crystal; space group; case; theory; remark; result; measured
In4SnC2S; No. 187; -; PET-MAD-S 1.6 (machine-learned potential); without LO-TO splitting; highest phonon wavenumber at q = 0 (without LO–TO splitting) 409 1/cm; -
RuO4; No. 15; -1% (001) biaxial strain; HSE06+D3; -; "calculated lowest direct band-gap energy E_dir 3.916 eV; strain energy 0.529 meV atom⁻¹; average in-plane normal stress (+ tensile, − compressive) -0.235 GPa"; -
In3Al2N2As3; No. 44; -; PBEsol; -; V/N 20.2 Å³ per atom; -
CoNi2In3; P-3m1; -; vdW-DF-cx+SOC; -; "average DOS within approximately ±0.2 eV of the Fermi level 0.733 states/eV per atom; maximum site-projected spin moment 0.595 Bohr magnetons; magnitude of the largest atomic orbital magnetic moment 0.067 Bohr magnetons"; -
CdGa4Sb4S; No. 160; uniaxial strain ε = +1.6% along [11-20]; WC; -; V/N 28.6 Å³ per atom; -
spinel CdGa2O4; -; pressurized to 4 GPa; PBEsol; -; effective mass of electrons 0.20 m₀; -
In4P2BiSb; No. 25; -; MACE-MPA-0+D3(BJ) (machine-learned potential); -; formation energy -0.03 eV per atom; -
AgHBr2; I4/mcm; -; WC; -; "elastic constant C11 -1139 GPa; elastic constant C12 1251 GPa; elastic constant C13 29.96 GPa; elastic constant C33 49.65 GPa; elastic constant C44 0.46 GPa"; -
La2Co3RuGe4; No. 115; -; PBEsol; -; "transverse wave speed cT in a polycrystalline solid 2.803 km s⁻¹; Debye temperature from elastic constants 360.9 K"; -
Cd2STe; P4/mmm; -; PBEsol; -; "average DOS within approximately ±0.2 eV of the Fermi level 0.240 states/eV per atom; Fermi-surface average of vF 5.335 10⁵ m/s"; -
Be8HfTi3; No. 69; with the lattice vectors of Be8HfZr3; r²SCAN+SOC; -; average DOS within approximately ±0.4 eV of the Fermi level 0.654 states/eV per atom; -
Li2C2N2TeSe; No. 156; -; MACE-MPA-0 (machine-learned potential); without LO-TO splitting; highest phonon wavenumber at q = 0 (without LO–TO splitting) 2174 1/cm; -
Nb11Mo; No. 71; with the lattice vectors of V11Mo; HSE06; doubtful: it relaxed to a cell whose proportions differ from the given one's by over 8%; calculated E_gap 0.00 eV; -
Sn3CuO4; Amm2; -; r²SCAN+rVV10; -; calculated E_gap 0.00 eV; -
AlB2-type NbB2; P6/mmm; -; optPBE-vdW; -; "average DOS within approximately ±0.2 eV of the Fermi level 0.371 states/eV per atom; Fermi-surface average of vF 7.804 10⁵ m/s"; -
Zn2LaAuTe4; No. 10; -; HSE06; doubtful; calculated E_gap 0.35 eV; -
Ti7C2N5; C2/m; at 12 GPa; r2SCAN; -; "longest N bond length in the first coordination shell 2.128 Å; dilatation ΔV/V -3.825 %"; -
Ag4Al; R-3m; -; AM05; doubtful: it includes the strain energy of another functional's geometry; formation energy -0.04 eV per atom; -
VFeGa; I4mm; -; r2SCAN; -; "elastic constant C13 166.9 GPa; elastic constant C33 241.1 GPa; elastic constant C44 109.6 GPa; νH 0.295; longitudinal acoustic velocity (polycrystalline average) 6.410 km s⁻¹; transverse wave speed cT in a polycrystalline solid 3.454 km s⁻¹"; -
C15H7Cl2N4O2; No. 14; pressurized to 1 GPa; rVV10; -; V/N 10.8 Å³ per atom; C15H7Cl2N4O2 (P21/c) at ambient pressure: volume = 11.85 Å³/atom (293 K, diffraction)
CsIn4I5; No. 166; -; HSE06; -; calculated E_gap 2.16 eV; -
Cr7Ni; No. 229; -; r2SCAN; doubtful; magnetic moment per atom 0.52 Bohr magnetons per atom; -
K2HgTiSe4; I-42m; -; HSE06; -; "mass density 4.752 g cm⁻³; mean nearest-neighbour distance 2.671 Å; lattice constant a 8.233 Å; unit-cell edge length c 6.625 Å; ⟨dNN⟩ (Ti site, 4-fold coordination) 2.409 Å"; -
C5H5NTe3; No. 2; -; LAK; doubtful: it includes the strain energy of another functional's geometry; formation energy 0.26 eV per atom; -